{"formula": "Na2ZrO3", "sg": "C2/m", "case": "no spin", "lab value": "Na2ZrO3 (C2/c): formation enthalpy = -1686 kJ/mol (powder, 298.15 K, hydrofluoric-acid solution calorimetry)", "xc": "r2SCAN meta-GGA", "formation energy [eV atom⁻¹]": -2.81}